Calculated properties

Task: estimate the MACE-MPA-0 (machine-learned potential) result for AlAsC2Ti4 (No. 187) (+3% [1-100] uniaxial strain).
Answer: volume 13.7 Å³ per atom

Task: estimate the LDA result for rutile HfO2.
Answer: volume 12.2 Å³ per atom
In the lab, HfO2 (P21/c) shows a volume of 11.53 Å³/atom (diffraction).

Task: estimate the PBE result for hcp In.
Answer: volume 27.7 Å³ per atom
Experimentally, In (I4/mmm) has a volume of 26.02 Å³/atom (diffraction).

Q: What does PET-MAD-S 1.6 (machine-learned potential) give for Cd5Se4Te (I-4m2)?
A: The volume is 30.1 Å³ per atom.

Task: estimate the PBE+D3(BJ) result for Mo2NbSe8W (No. 25) (ε_biax = -1.5% in the (010) plane).
Answer: volume 19.5 Å³ per atom

Task: estimate the r2SCAN result for L21 Fe2SnTi (ε_biax = -0.8% in the (001) plane).
Answer: volume 13.3 Å³ per atom
Measurements on unstrained Fe2SnTi (Fm-3m) find a volume of 13.96 Å³/atom (diffraction).

Task: estimate the PET-OMAD-S (machine-learned potential) result for ordered Si0.5Ge0.5 (No. 164).
Answer: volume 21.2 Å³ per atom

Q: What does PBE+D3(BJ) give for WZ InP (ε_biax = +1% in the (0001) plane)?
A: The volume is 26.4 Å³ per atom.
Experimentally, unstrained InP (F-43m) has a volume of 25.03 Å³/atom (diffraction).

Task: estimate the rigid-ion Morse (force field) result for cubic BaO3Sn (-0.5% [001] uniaxial strain).
Answer: volume 14.0 Å³ per atom
When unstrained BaO3Sn (Pm-3m) is measured, the volume is 13.87 Å³/atom (diffraction).

Task: estimate the PET-OMat-S (machine-learned potential) result for ordered Mg0.75Zn0.25O (No. 221) (-1.5% [111] uniaxial strain).
Answer: volume 9.7 Å³ per atom

Task: estimate the PBE result for Ba2BiO6Ta (No. 123).
Answer: volume 16.2 Å³ per atom

Q: What does SevenNet-l3i5+D3(BJ) (machine-learned potential) give for Bi2Sb4SeTe8 (No. 8)?
A: The volume is 31.6 Å³ per atom.

Q: What does r2SCAN give for AgF4Sc (No. 166)?
A: The volume is 13.1 Å³ per atom.

Q: What does rSCAN give for As2TiW (No. 44)?
A: The volume is 16.4 Å³ per atom.

Q: What does r2SCAN+D3(BJ) give for ordered Hf0.5Zr0.5SeTe (No. 164) (ε_biax = -1.5% in the (0001) plane)?
A: The volume is 27.3 Å³ per atom.

Task: estimate the PET-MAD-S 1.6 (machine-learned potential) result for KSbSe2 (No. 13) (ε_biax = -3% in the (100) plane).
Answer: volume 32.0 Å³ per atom
Measurements on unstrained KSbSe2 (P-1) find a volume of 30.48 Å³/atom (diffraction).